Computed values

Crystal & Symmetry & System & measured & Functional & Theoretical E_gap [eV] \\
\hline
Mg3Hg2ZnS6 & P3m1 & - & - & HSE06+D3(BJ) & 1.97 \\
hexagonal BN & - & - & band gap = 5.95 eV (hexagonal) & HSE06@PBE & 4.77 \\
half-Heusler TaFeSb & F-43m & - & band gap = 0.53 eV (room-temperature FTIR reflectance) & PBE0 & 2.31 \\
orthorhombic SrZnF4 & Cmc2_1 & - & - & r²SCAN+rVV10 & 5.10 \\
orthorhombic TiVSi4 & F222 & -1% biaxial strain in the (100) plane & - & DFT (PBEsol) & 0.00 \\
trigonal ScGaS3 & P3m1 & - & - & HSEsol & 2.27 \\
Mo2RhPt & P3m1 & - & - & optB88-vdW & 0.00 \\
CdZn5S6 & P3m1 & - & - & HSE06 hybrid DFT & 2.90 \\
cubic Bi & Pm-3m & at 10 GPa & Bi (phase not stated): band gap = 0.8 eV (monolayer, planar honeycomb bonded to SiC(0001), topologically nontrivial gap) & DFT (PBEsol) & 0.00 \\
monoclinic Ta3NbCN3 & Cm & at 3 GPa & - & r2SCAN meta-GGA & 0.00 \\
Rb6Cl5Br & Cmmm & - & - & HSE06 hybrid DFT & 5.87 \\
orthorhombic LiCaN & Pnma & +2% biaxial strain in the (001) plane & - & DFT-LDA & 1.50 \\
trigonal NbWMo2Se8 & P3m1 & - & - & optB88-vdW & 0.00 \\
tetragonal CsGeBrCl2 & P4/mmm & - & - & r2SCAN meta-GGA & 0.50 \\
monoclinic ordered MoS1.5Se0.5 & P2_1/m & +1% uniaxial strain along [010] & MoS1.5Se0.5 (alloy, P63/mmc): optical gap = 1.79 eV (1 layer, photoluminescence) & PBE+D3(BJ) & 0.68 \\
orthorhombic ordered CdSnSTe0.5Se0.5 & Pmm2 & on the lattice of Pb2Sn2S2TeSe & - & LAK & 0.00 \\
hexagonal ordered Sn0.25Ge0.75 & P-6m2 & +2% biaxial strain in the (0001) plane & - & AM05 & 0.00 \\
CaTiO3 & Pm-3m & - & CaTiO3 (orthorhombic, Pnma): band gap = 3.6 eV & HSE06 hybrid DFT & 3.32 \\
orthorhombic HfSi2O6 & C222 & +3.6% shear strain between [100] and [010] & - & GLLB-SC & 9.28 \\
cubic ordered Mg0.5Zn0.5Al2O4 & F-43m & - & - & HSE06@PBE & 6.38 \\
tetragonal ordered Ba0.5Sr0.5HfO3 & P4/mmm & P4/mmm order with 33% unlike pairs & - & HSE06@PBE & 5.44 \\
rutile GeO2 & P4_2/mnm & - & band gap = 4.68 eV (rutile, 10 K, optical absorption) & GW (G0W0 from PBE) & 3.63 \\
monoclinic ordered Sn0.5Si0.5O2 & P2 & -1% biaxial strain in the (001) plane & - & DFT (PBE) & 2.60 \\
monoclinic MgSnZn2O4 & Cm & +3% uniaxial strain along [001] & - & HSE06@PBE & 1.95 \\
monoclinic SiGeN2O & Cc & - & - & DFT (PBE) & 3.66 \\
YSc2InN4 & P4mm & - & - & HSE06 hybrid DFT & 1.46 \\
rhombohedral NbBPb2 & R3m & - & - & DFT (PBE) & 0.00 \\
orthorhombic Pt3Ni2Ge2Si3 & Cmmm & - & - & r²SCAN+rVV10 & 0.00 \\
AgCu2Sb & F-43m & at 2 GPa & - & SCAN & 0.00 \\
rutile TiO2 & P4_2/mnm & -1.2% biaxial strain in the (110) plane & unstrained TiO2 (rutile, P42/mnm): band gap = 2.9 eV (indirect) & HSEsol & 3.25 \\
wurtzite GaP & - & - & GaP (P63mc): band gap = 2.19 eV (nanostructure, film, 10 K, photoluminescence excitation) & GW (G0W0 from PBE) & 1.89 \\
GaSb & - & - & band gap = 0.73 eV (zinc blende, 300 K, direct) & r²SCAN+D4 & 0.49 \\